dolomite CaMgC2O6 (space group R-3), -1% biaxial strain in the (0001) plane by DFT-PBEsol -> cell volume per atom 10.5 Å³/atom [experiment: unstrained CaMgC2O6 (R-3): volume 10.65 Å³/atom (diffraction)]
rhombohedral TaV2B6 (space group R-3m, #166) by PET-OMAD-S (machine-learned potential) -> cell volume per atom 8.2 Å³/atom
tetragonal lanthanum carbide, 8 GPa by DFT-PBEsol -> cell volume per atom 15.4 Å³/atom [experiment: LaC2 (I4/mmm) at ambient pressure: volume 16.95 Å³/atom (diffraction)]
inverse perovskite Ba3PbO (space group Pm-3m) by PET-OMAD-S (machine-learned potential) -> cell volume per atom 32.0 Å³/atom [experiment: volume 32.54 Å³/atom (diffraction)]
zincblende cadmium(II) telluride (space group F-43m, #216) by PET-OMat-S (machine-learned potential) -> cell volume per atom 36.4 Å³/atom [experiment: volume 34.01 Å³/atom (diffraction)]
tetragonal InAl2N3 (space group I-4m2, #119) by DFT-PBEsol -> cell volume per atom 12.0 Å³/atom
cubic AuAlGa (space group F-43m, #216), 1:1 superlattice by PBE+D3(BJ) -> cell volume per atom 18.3 Å³/atom
tetragonal NbRuGe2 (space group I-4m2, #119) by DFT-PBEsol -> cell volume per atom 15.2 Å³/atom
zincblende beryllium selenide, uniaxial strain ∥ [110]: +2.4% by SCAN -> cell volume per atom 17.4 Å³/atom
wurtzite cadmium monosulfide by DFT-PBE -> cell volume per atom 25.9 Å³/atom [experiment: volume 25.12 Å³/atom (diffraction)]
wurtzite magnesium telluride by DFT-PBEsol -> cell volume per atom 33.4 Å³/atom [experiment: volume 32.42 Å³/atom (diffraction)]
zinc-blende AlP (space group F-43m) by DFT-PBEsol -> cell volume per atom 20.5 Å³/atom
hexagonal AgCu2Sn (space group P-6m2, #187) by DFT-PBEsol -> cell volume per atom 17.3 Å³/atom
ε-TiH2 (space group I4/mmm) by r²SCAN+rVV10 -> cell volume per atom 7.1 Å³/atom [experiment: volume 7.25 Å³/atom (diffraction)]
CaCu5 (space group P6/mmm) by PET-OMAD-S (machine-learned potential) -> cell volume per atom 14.5 Å³/atom
silver subfluoride (Ag2F), uniaxial strain ∥ [1-100]: +2% by RPBE -> cell volume per atom 16.7 Å³/atom [experiment: unstrained Ag2F (P-3m1): volume 14.56 Å³/atom (diffraction)]